C6H2B2Cl2O4 (P-1): calculated and measured properties

Volume: calculated: vdW-DF2 13.32 Å³/atom; r2SCAN+D3(BJ) 12.79 Å³/atom; HSE06+D3(BJ) 13.26 Å³/atom; r2SCAN+D3(BJ)-ATM 12.94 Å³/atom; r2SCAN+D4 12.84 Å³/atom; DFT (LDA) 11.81 Å³/atom; HSE06+D3 13.51 Å³/atom; rVV10 12.48 Å³/atom | expt.: 13.04 Å³/atom (100 K, diffraction)